| compound | space group | case | theory | V/N [Å^3/atom] | measured |
|---|---|---|---|---|---|
| GeSi$_{5}$ | I-4m2, No. 119 | at 2 GPa | PBEsol | 20.0 | - |
| GeCO$_{4}$ | Cc, No. 9 | - | PW91 | 12.5 | - |
| Ni$_{2}$Cu$_{3}$Co$_{3}$ | P-6m2, No. 187 | - | PET-OMat-S (machine-learned potential) | 12.2 | - |
| ordered Si$_{0.5}$Sn$_{0.5}$ | Fm-3m, No. 225 | - | revPBE | 23.3 | - |
| Sr2MnO4 | I4/mmm | -0.8% biaxial strain in the (001) plane | CHGNet 0.3.0 (machine-learned potential) | 13.3 | unstrained Sr2MnO4 (I4/mmm): volume 12.80 Å³/atom (diffraction) |
| Si$_{3}$CGe$_{2}$ | Imm2, No. 44 | +4.5% biaxial strain in the (001) plane | GFN1-xTB (tight binding) | 19.0 | - |
| Al4SbPAs2 | Pm | +1.5% uniaxial strain along [001] | GFN1-xTB (tight binding) | 22.5 | - |
| Sr$_{2}$BiNbS$_{6}$ | P4/mmm, No. 123 | - | PBE | 26.0 | - |
| silicon(IV) oxide (SiO$_{2}$) | C2, No. 5 | - | PBE | 17.5 | SiO2 (P3221): volume 13.03 Å³/atom (diffraction) |
| CrMnSi$_{2}$ | P2$_{1}$, No. 4 | +3% uniaxial strain along [010] | PBE | 12.1 | - |
| Cd3Br4Cl2 | P-1 | -3.6% biaxial strain in the (100) plane | r²SCAN+D3(BJ) | 26.5 | - |
| Sr4In2PN | Amm2 | -2% uniaxial strain along [100] | PET-OMAD-S (machine-learned potential) | 28.9 | - |
| rutile SnO2 | P42/mnm | - | RPBE+D3 | 12.6 | volume 11.92 Å³/atom (diffraction) |
| half-Heusler MnPtSn | - | - | PBEsol | 19.1 | volume 20.48 Å³/atom (diffraction) |
| lanthanum yttriate (LaYO$_{3}$) | P3m1, No. 156 | at 10 GPa | PBEsol | 13.7 | - |
| Ir$_{2}$CoAl$_{3}$ | C2/m, No. 12 | -2.4% uniaxial strain along [010] | SevenNet-0 (machine-learned potential) | 13.1 | - |
| Hg2ZnTe3 | C2 | - | PET-OMat-S (machine-learned potential) | 31.7 | - |
| barium monosulfide (BaS) | P6$_{3}$/mmc, No. 194 | started as wurtzite | LDA | 37.3 | BaS (Fm-3m): volume 32.58 Å³/atom (diffraction) |
| Ti2W2Cu | Cm | +1% uniaxial strain along [010] | PBEsol | 15.1 | - |
| Pt$_{3}$Cu | Pmmm, No. 47 | +2.4% uniaxial strain along [001] | LDA | 14.1 | - |
| W$_{2}$MoN$_{3}$ | Imm2, No. 44 | +2.4% biaxial strain in the (001) plane | PBEsol | 10.4 | - |
| ordered Mg$_{0.2}$Zn$_{0.8}$O | I-4m2, No. 119 | at 7.5 GPa | rigid-ion Morse (force field) | 11.2 | - |
| 2H-copper(I) aluminate | - | - | PBEsol | 9.9 | volume 9.99 Å³/atom (diffraction) |
| CsMn2P2 | I4/mmm | -1.5% biaxial strain in the (110) plane | PET-OMat-S (machine-learned potential) | 21.1 | unstrained CsMn2P2 (I4/mmm): volume 23.87 Å³/atom (diffraction) |
| YLuO$_{3}$ | Pm-3m, No. 221 | - | r2SCAN | 14.6 | - |
| ZrO2 | Pca21 | - | PET-OMAD-S (machine-learned potential) | 11.2 | volume 11.28 Å³/atom (diffraction) |
| ordered In$_{0.5}$Sc$_{0.5}$N | P3m1, No. 156 | - | MACE-MPA-0 (machine-learned potential) | 15.2 | - |
| Ba8Sb2AsP | Amm2 | - | AM05 | 38.6 | - |
| rutile titanium(IV) oxide | P4$_{2}$/mnm, No. 136 | - | PBE | 10.7 | volume 10.38 Å³/atom (diffraction) |
| ordered NbTi$_{0.5}$Hf$_{0.5}$O$_{4}$ | Pmmm, No. 47 | - | PET-OMat-S (machine-learned potential) | 12.1 | - |
| NaLiTe | Pnma, No. 62 | - | PBEsol | 23.9 | volume 25.07 Å³/atom (diffraction) |
| ordered InAl$_{0.5}$Ga$_{0.5}$O$_{3}$ | R3, No. 146 | +1% biaxial strain in the (0001) plane | PET-OMat-S (machine-learned potential) | 11.2 | - |